DFT results

Q: What does PET-MAD-S 1.6 (machine-learned potential) give for In₃GaP₄ (indium gallium phosphide) [Cm]?
A: The B0 is 67 GPa.

Task: estimate the DFT-PBE result for MgCd2ZnO4 [P3m1] (-1.5% biaxial strain in the (11-20) plane, other dimensions held).
Answer: mean distance to the closest neighbouring atom 2.027 Å, smallest first-neighbour distance of magnesium 1.944 Å and d_max from Mg to its first coordination shell 2.043 Å

Q: What does DFT-r2SCAN give for W2GeSi3 [Amm2]?
A: The average DOS within approximately ±0.2 eV of the Fermi level is 0.082 states/eV per atom.

As measured, TiSi2 (Fddd) has a = 4.8, b = 8.27, c = 8.55 Å (quoted from Rosenkranz and Frommeyer, on the paper's own axes). As measured, unstrained TiSi2 (Fddd) has a density of 4.13 g/cm³ (pycnometry).
Task: estimate the DFT-PBE result for C54-TiSi₂ (under biaxial strain of -1.5% in the (010) plane).
Answer: a-axis length 4.736 Å, b 8.292 Å, cell parameter along the c axis 8.430 Å, theoretical density 4.175 g/cm3, mean distance to the closest neighbouring atom 2.507 Å and smallest first-neighbour distance of titanium 2.522 Å

Task: estimate the MACE-MPA-0 (machine-learned potential) result for LiPtF₆ (lithium platinum fluoride) [R3̄].
Answer: cell volume per atom 13.7 Å^3/atom

Task: estimate the MACE-MPA-0 (machine-learned potential) result for HfTiSi4 [Amm2] (-1.2% biaxial strain in the (010) plane).
Answer: energy relative to the unstrained structure 4.138 meV atom⁻¹ and average of the two in-plane principal stresses (tension taken as positive) -3.707 GPa

Q: What does DFT-PBEsol give for CaCeFe₂O₆ (calcium cerium iron oxide) [R32] (pressurized to 8 GPa)?
A: The maximum site-projected spin moment is 2.238 Bohr magnetons.

Q: What does WC give for Nb₄NaO₅F [P4/mmm] (under biaxial strain of +1% in the (001) plane)?
A: The average DOS within approximately ±0.4 eV of the Fermi level is 0.244 states/eV per atom.

Q: What does PET-OMAD-S (machine-learned potential) give for PdLi₂P₂O₇ [Imma] (+0.75% strain applied along the [100] axis)?
A: The energy relative to the unstrained structure is 0.060 meV atom⁻¹ and the stress along the uniaxial loading direction (positive for tension) is 0.222 GPa.

Q: What does PBE+D3(BJ) give for TaPtS₄ (tantalum platinum sulfide) [P2/m]?
A: The heat of formation is -0.66 eV per atom.

Q: What does HSE06@PBE give for SnGe₅Se₂Te₄ [Cm] (uniaxial [001] strain of +2%, laterally clamped)?
A: The calculated min. direct gap is 0.925 eV.

Q: What does DFT-PBE give for Pd2Ni2GeSi3 [Pm] (-1% biaxial strain in the (001) plane)?
A: The d_max from Ge to its first coordination shell is 2.672 Å and the perpendicular strain ε⊥ along the (001) normal is 1.099 %.

As measured, HfSe2 (P-3m1) has a smallest direct gap of 2.02 eV (1T, reflectivity).
Task: estimate the HSE03 result for 1T-HfSe₂.
Answer: calculated min. direct gap 1.962 eV

Task: estimate the GW (G₀W₀@PBE) result for TlGeBrI2 [Cm].
Answer: calculated min. direct gap 1.278 eV

Task: estimate the PBE+D3(BJ) result for VPtSSe3 [P3m1] (-4.5% biaxial strain in the (0001) plane).
Answer: a-axis length 3.420 Å, cell parameter along the c axis 11.24 Å, theoretical density 7.512 g/cm3, mean distance to the closest neighbouring atom 2.448 Å, smallest first-neighbour distance of platinum 2.477 Å and d_max from Pt to its first coordination shell 2.479 Å

As measured, Li (Im-3m) has a density of 0.534 g/cm³ (specific gravity) and a = 3.49 Å (bcc).
Task: estimate the DFT-PBE result for body-centered cubic Li.
Answer: theoretical density 0.569 g/cm3, mean distance to the closest neighbouring atom 2.975 Å, a-axis length 3.435 Å and average distance from the Li site to its 8 nearest neighbors 2.975 Å

Q: What does DFT-PBEsol give for Pd₄SiGe [P6̄m2] (pressurized to 3 GPa)?
A: The change in cell volume is -1.552 %.

Task: estimate the DFT-PBE result for LiYF4 [R-3m].
Answer: single-crystal elastic constant C33 52.77 GPa and single-crystal elastic constant C44 25.45 GPa

Q: What does DFT-PBE give for HfNb₃O₈ (hafnium niobium oxide) [Immm]?
A: The cell volume per atom is 12.2 Å^3/atom.

Task: estimate the DFT-r2SCAN result for In₂Ni₃S₂ shandite (uniaxial [0001] strain of +3%, laterally clamped).
Answer: average DOS within approximately ±0.2 eV of the Fermi level 0.451 states/eV per atom

Q: What does PBE+U give for Ho2Cr2O7 [I41/a]?
A: The a-axis length is 7.091 Å and the cell parameter along the c axis is 10.01 Å.

Task: estimate the DFT-PBEsol result for CaTiO₃ (calcium titanium oxide) [Pm3̄m] (keeping the SrTiO₃ lattice).
Answer: mean distance to the closest neighbouring atom 2.109 Å and average distance from the Ca site to its 12 nearest neighbors 2.755 Å

Q: What does PET-OMat-S (machine-learned potential) give for a sheet of TaSe₂ (tantalum selenide) (biaxial strain ε∥ = +1%)?
A: The energy relative to the unstrained structure is 3.040 meV atom⁻¹ and the average in-plane stress σ2D (+ tensile, − compressive) is 1.304 N/m.

Task: estimate the DFT-PBEsol result for Co₃Ge₂S₂ [R3̄m] (+1.2% strain applied along the [0001] axis).
Answer: a-axis length 5.081 Å, cell parameter along the c axis 12.45 Å, theoretical density 6.914 g/cm3, mean distance to the closest neighbouring atom 2.243 Å, smallest first-neighbour distance of cobalt 2.124 Å and d_max from Co to its first coordination shell 2.124 Å